With PET-MAD-S 1.6 (machine-learned potential), we obtain for rock-salt KF a volume of 18.8 Å^3/atom. When it is measured, the volume is 19.11 Å³/atom (diffraction).
Calculations on HfV3O8 (Pm) with SevenNet-l3i5 (machine-learned potential) yield a bulk elastic modulus of 48 GPa.
Calculations on rock-salt NaF with GW (G0W0@PBE) yield a calculated band-gap energy of 10.37 eV. As measured, NaF (Fm-3m) has a band gap of 12.0 eV (298 K, approximate value).
With DFT-r2SCAN, we obtain for Al1 As1 Ga1 N1 (R3m) a volume of 16.6 Å^3/atom.
Calculations on Mg2 Pt1 (Fm-3m) with MACE-MPA-0 (machine-learned potential) yield a polycrystalline P-wave velocity of 3.802 km s⁻¹, an isotropic aggregate VS of 1.870 km s⁻¹ and a Debye temperature ΘD from the average sound velocity of 228.8 K.
With MACE-MPA-0 (machine-learned potential), we obtain for C4 Hf1 Mo1 Ta2 (R3m) an elastic stiffness c44 of 229.9 GPa, a Poisson's ratio (Voigt–Reuss–Hill average) of 0.257, a polycrystalline P-wave velocity of 6.955 km s⁻¹, an isotropic aggregate VS of 3.980 km s⁻¹ and a Debye temperature ΘD from the average sound velocity of 587.4 K.
Calculations on TiNbC (R3m) with MACE-MPA-0 (machine-learned potential) yield a minimum optical phonon frequency ω_min at the Γ point (imaginary modes negative) of 182.0 cm^-1.
With DFT-PBE, we obtain for O6 Ru1 Sr2 Ti1 (I4/m) a magnetic moment per atom of 0.20 μB per atom.
Calculations on Ba2 H3 N1 O6 (P-62m) (+3.6% biaxial strain in (0001), no Poisson relaxation) with HSE06@PBE yield a calculated lowest direct bandgap of 4.875 eV.
With DFT (LDA), we obtain for Ag1 Cl2 Cu1 (P3m1) (-1.2% biaxial strain parallel to (0001)) a calculated lowest direct bandgap of 0.181 eV.
Calculations on SbInS2 (P-6m2) with MACE-MPA-0 (machine-learned potential) yield a formation energy of -0.05 eV/atom.
Calculations on C5 Mo1 Nb2 V2 (R-3m) with DFT (LDA) yield a density of states within about 0.2 eV of the Fermi energy of 0.506 states/eV per atom.
Calculations on Sc2RuFeO6 (Pmm2) with DFT-PBEsol yield a volume of 12.1 Å^3/atom.
With DFT-PBEsol, we obtain for Au3Ag2 (P-3m1) (on the lattice of Au3In2) a density of states within about 0.2 eV of the Fermi energy of 0.289 states/eV per atom.
Calculations on Ru5Ir (R32) with MACE-MPA-0 (machine-learned potential) yield a volume of 14.0 Å^3/atom.
Calculations on wurtzite InSb (uniaxial strain ε = -1.5% along [1-100]) with PET-OMAD-S (machine-learned potential) yield an E_strain of 1.200 meV atom⁻¹ and a σ (uniaxial, tension positive) of -0.726 GPa.
With PBE+D3(BJ), we obtain for Ga2 Se1 Te1 (P63mc) a volume of 27.2 Å^3/atom.
Calculations on As1 Ga2 Sb1 (Pmc21) (uniaxial strain ε = +2% along [100]) with SevenNet-0+D3(BJ) (machine-learned potential) yield a volume of 25.8 Å^3/atom.
With rev-vdW-DF2, we obtain for Pb2 S1 Se1 (Amm2) a unit cell dimension a of 4.390 Å, a lattice parameter b of 4.215 Å, a unit-cell parameter c of 11.84 Å, a calculated density of 7.969 g/cm³ and an avg. NN distance rNN of 2.779 Å.
With rigid-ion Morse (force field), we obtain for Ca4 O5 Zn1 (I4/mmm) (uniaxial strain ε = +3% along [001]) an E_strain of 7.910 meV atom⁻¹ and a σ (uniaxial, tension positive) of 6.158 GPa.
Calculations on Ba2 Fe1 Nb1 O6 (P4/mmm) with DFT-PBE yield a volume of 13.7 Å^3/atom.
With HSE06@PBE, we obtain for Sn2WSiO8 (R3m) a calculated band-gap energy of 3.01 eV.
Calculations on rock-salt AlAs with DFT-PBE yield a density of states within about 0.2 eV of the Fermi energy of 0.420 states/eV per atom and a mean Fermi velocity ⟨vF⟩ of 7.424 10⁵ m/s.
With RPBE, we obtain for Ga1 In1 O3 (R32) (remark: doubtful) a direction-averaged hole mass mh (harmonic mean) of 2.289 m₀.
Calculations on In4Se3S (P3m1) with r2SCAN+D3(BJ) yield a direction-averaged hole mass mh (harmonic mean) of 0.260 m₀.
Calculations on O2 Si1 (Pna21) (uniaxial strain ε = +1.2% along [001]) with DFT-PBEsol yield an E_strain of 0.273 meV atom⁻¹ and a σ (uniaxial, tension positive) of 0.710 GPa.
Calculations on O4 Si1 Sn1 (Cmmm) (-1.5% biaxial strain parallel to (100)) with MACE-MPA-0 (machine-learned potential) yield a volume of 10.0 Å^3/atom.
With MACE-MPA-0 (machine-learned potential), we obtain for Fe2 O3 (R-3c) (+1.5% biaxial strain in (10-10), no Poisson relaxation) an E_strain of 6.236 meV atom⁻¹ and a direction-averaged in-plane stress σip (positive for tension) of 6.132 GPa.
With DFT-PBEsol, we obtain for Al8 Mo1 Ti3 (Imm2) (uniaxial strain ε = -1% along [100]) a first-shell Al bond distance (max.) of 2.886 Å and a mean lateral strain ε_lat of 0.361 %.
Calculations on Mo1 Sn2 (P6222) with DFT (LDA) yield a formation energy of 0.21 eV/atom.
Calculations on Al2 As3 Ga1 (P3m1) with DFT-r2SCAN yield a volume of 22.8 Å^3/atom.
Calculations on Mo1 S4 W1 (P-6m2) (+1% biaxial strain parallel to (0001)) with GFN1-xTB (tight binding) (remark: doubtful: it relaxed to a cell whose proportions differ from the given one's by over 8%) yield a volume of 17.6 Å^3/atom.